Simulation summary

Task: estimate the MACE-MPA-0 (machine-learned potential) result for RuTiSi$_{4}$ [#166].
Answer: formation energy -0.3 eV/atom

Q: What does mBJ give for ordered Ga$_{0.6}$In$_{0.2}$Al$_{0.2}$N [#8] (at the lattice parameters of Sc$_{3}$InAlN$_{5}$)?
A: The computed smallest direct gap is 1.956 eV.

Q: What does DFT (PBEsol) give for Cs$_{2}$AgAlF$_{6}$ [#225]?
A: The density is 5.292 g/cm³, the mean distance to the nearest neighbour is 2.149 Å, the lattice constant a is 8.645 Å and the mean distance from the Al site to its 6 nearest neighbours is 1.837 Å.
Experiment gives it a = 8.729 Å (cubic elpasolite, high-pressure form).

Q: What does DFT (PBE) give for PbSiGe2 [P3m1] (at 1.5 GPa)?
A: The volume is 26 Å³/atom.

Q: What does DFT (PBE) give for hafnium germanate [#115]?
A: The volume is 11 Å³/atom.
As measured, HfGeO4 (I41/a) has a volume of 10.34 Å³/atom (diffraction).

Task: estimate the DFT (PBEsol) result for Ti6AlInC2 [Pmma] (+1.5% biaxial strain in the (100) plane).
Answer: lattice constant a 5.842 Å, lattice constant b 4.233 Å, lattice constant c 11.98 Å, density 5.079 g/cm³, mean distance to the nearest neighbour 2.260 Å and shortest distance from Al to its first shell of neighbours 2.922 Å

Task: estimate the PBE+D3(BJ) result for ordered W$_{0.25}$Mo$_{0.75}$S$_{2}$ [#44] ((010)-plane biaxial strain: +0.8%).
Answer: computed smallest direct gap 1.456 eV

Q: What does DFT (PBE) give for Pb3CdSe2Te2 [R3m] (+1.5% shear strain between [11-20] and [1-100]) (remark: doubtful)?
A: The mean electron effective mass is 0.18 m_e.

Q: What does DFT (PBE) give for Li$_{6}$NCl$_{3}$ [#87] (at the lattice parameters of Li$_{6}$NBr$_{3}$)?
A: The mean distance to the nearest neighbour is 2.160 Å and the mean distance from the Cl site to its first shell of neighbours is 2.714 Å.

Q: What does DFT-LDA give for VPt3Se8 [P2/m]?
A: The net magnetic moment is 0.1 μB/atom.

Q: What does AM05 give for ordered Zr$_{0.4}$Ti$_{0.6}$N [#166] ((0001)-plane biaxial strain: +1%)?
A: The volume is 10 Å³/atom.

Task: estimate the r2SCAN meta-GGA result for ordered NiSi$_{0.25}$Ge$_{0.75}$ [#31] (ε_[001] = +1.5%, uniaxial).
Answer: longest distance from Si to its first shell of neighbours 2.421 Å and mean transverse strain -0.508 %

Task: estimate the AM05 result for fcc gold.
Answer: bulk modulus 174 GPa
Experiment gives it a bulk modulus of 173.2 GPa (298 K, isothermal).

Q: What does r2SCAN meta-GGA give for Fe$_{2}$Mo$_{2}$O$_{7}$ [#43]?
A: The largest spin moment on one atom is 3.620 μB.

Q: What does DFT (PBEsol) give for VNbCP [#187] ((10-10)-plane biaxial strain: -2.4%)?
A: The volume is 12 Å³/atom.

Task: estimate the DFT (PBE) result for ZrSi$_{2}$O$_{6}$ [#5].
Answer: density 2.746 g/cm³, mean distance to the nearest neighbour 1.669 Å, lattice constant a 9.981 Å, lattice constant b 5.003 Å, lattice constant c 5.898 Å and β of the conventional cell 91.86 °

Q: What does DFT (PBEsol) give for D022 NbPd$_{3}$ [#139] ((100)-plane biaxial strain: +2.4%)?
A: The density of states within about 0.2 eV of the Fermi level is 0.477 states/eV per atom, the mean Fermi velocity is 4.518 10⁵ m/s, the energy relative to the unstrained cell is 12.48 meV/atom and the mean in-plane stress, positive in tension is 5.385 GPa.

Q: What does PBE+U give for Na$_{4}$AgCoO$_{4}$ [#31]?
A: The lattice constant a is 7.227 Å, the lattice constant b is 6.756 Å and the lattice constant c is 6.119 Å.

Q: What does DFT (PBEsol) give for HgRuAs$_{2}$ [#160] (at the lattice parameters of PbRuAs$_{2}$)?
A: The density of states within about 0.2 eV of the Fermi level is 0.851 states/eV per atom and the mean Fermi velocity is 3.460 10⁵ m/s.

Q: What does MACE-MPA-0 (machine-learned potential) give for Al$_{2}$Ni [#71] (remark: doubtful)?
A: The volume is 13 Å³/atom.

Task: estimate the DFT (PBE) result for CaMgCd$_{2}$Cl$_{8}$ [#10] (+1.12% shear, axes [010] and [100]).
Answer: computed band gap 3.8 eV

Q: What does r²SCAN+D3(BJ) give for ordered In$_{0.5}$Ga$_{0.5}$Se [#160] (ε_[1-100] = +4.5%, uniaxial)?
A: The mean transverse strain is -1.094 %.

Q: What does rev-vdW-DF2 give for NbTa2Si6 [C222] (on the lattice of NbV2Si6)?
A: The density of states within about 0.2 eV of the Fermi level is 0.355 states/eV per atom.

Q: What does DFT (PBEsol) give for ordered Sn$_{0.5}$Ge$_{0.5}$O$_{2}$ [#216] (remark: doubtful: it includes the strain energy of another functional's geometry)?
A: The formation energy is -1.4 eV/atom.

Q: What does SevenNet-0 (machine-learned potential) give for Ba2ZrSnO6 [P4/mmm]?
A: The lowest optical phonon at the zone centre (negative if imaginary) is 77.11 cm⁻¹.

Task: estimate the DFT (PBE) result for Hf6CN5 [C2/m] (+0.8% uniaxial strain along [100]).
Answer: volume 12 Å³/atom

Task: estimate the DFT (PBE) result for ordered Na$_{0.5}$Li$_{0.5}$TaO$_{3}$ [#146] (ε_[11-20] = -4.5%, uniaxial).
Answer: lattice constant c 14.08 Å, density 7.107 g/cm³, mean distance to the nearest neighbour 1.971 Å, shortest distance from O to its first shell of neighbours 1.904 Å, longest distance from O to its first shell of neighbours 2.275 Å and mean transverse strain 1.055 %

Task: estimate the r2SCAN meta-GGA result for Ag$_{2}$CrGeO$_{5}$ [#129].
Answer: net magnetic moment 0.2 μB/atom

Task: estimate the SevenNet-0 (machine-learned potential) result for HfSi$_{3}$O$_{8}$ [#156].
Answer: formation energy -2.9 eV/atom

Task: estimate the PET-MAD-S 1.6 (machine-learned potential) result for ordered Hf$_{0.75}$Zr$_{0.25}$Se$_{2}$ [#12].
Answer: formation energy -1.4 eV/atom

Task: estimate the DFT (PBEsol) result for gold(III) oxide [#43] (at p = 2 GPa).
Answer: volume 13 Å³/atom
Measurements on Au2O3 (Fdd2) at ambient pressure find a volume of 12.95 Å³/atom (diffraction).

Task: estimate the DFT (PBE) result for aluminum antimonide [#216] ((001)-plane biaxial strain: -3.6%).
Answer: density 4.252 g/cm³, mean distance to the nearest neighbour 2.665 Å, shortest distance from Al to its first shell of neighbours 2.665 Å, longest distance from Al to its first shell of neighbours 2.665 Å and strain normal to the (001) plane 3.305 %
In the lab, unstrained AlSb (cubic, F-43m) shows a density of 4.26 g/cm³ (298 K).